Simulation summary

Q: What does r2SCAN give for orthorhombic Mg2MnSe3 in No. 44 (remark: not the ground state)?
A: The largest spin moment on one atom is 4.424 μB.

Q: What does HSE06 give for Ga replacing Ge in monoclinic K3GeSe3 in No. 12 (1 in 4)?
A: The largest spin moment on one atom is 0.148 μB.

Task: estimate the N12 result for monoclinic BaSr2Mn2Si4O14 in No. 5.
Answer: largest spin moment on one atom 3.562 μB

Q: What does vdW-DF-cx give for tetragonal CrN in No. 139?
A: The largest spin moment on one atom is 2.330 μB.
As measured, CrN (phase not stated) has an ordered moment of 2.4 μB (for Cr, 77 K).

Task: estimate the r2SCAN+D3(BJ) result for orthorhombic CuGeO3 in No. 51.
Answer: largest spin moment on one atom 0.687 μB

Task: estimate the HSE06 result for rhombohedral PrAlH6 in No. 166.
Answer: largest spin moment on one atom 1.895 μB

Task: estimate the TASK result for the rhombohedral LiUO3(11-20) surface in No. 161 (10.8 Å film).
Answer: largest spin moment on one atom 1.165 μB

Task: estimate the r2SCAN+D3(BJ) result for H replacing O (site 2 of 2) in tetragonal YBiV2O8 in No. 119 (4.17% H) (remark: doubtful: differences from other cells or methods may come from unequal k-meshes, smearings or other settings).
Answer: largest spin moment on one atom 0.694 μB

Q: What does PBEsol give for a freestanding sheet of CrOCl?
A: The largest spin moment on one atom is 2.832 μB.

Q: What does r2SCAN+rVV10 give for monoclinic NiC2N2S2 in No. 12?
A: The largest spin moment on one atom is 1.490 μB.
In the lab, it shows an ordered moment of 1.75 μB (for Ni, at 1.5 K, by neutron diffraction, on a powder).

Task: estimate the mBEEF result for Ge substituting for P in H6PNO4 in I-42d (1 in 4) (remark: doubtful: the cell's symmetry or starting geometry may have kept it from a lower structure).
Answer: largest spin moment on one atom 0.218 μB

Q: What does optB88-vdW+U give for orthorhombic VCrGe2O8 in No. 44?
A: The largest spin moment on one atom is 2.842 μB.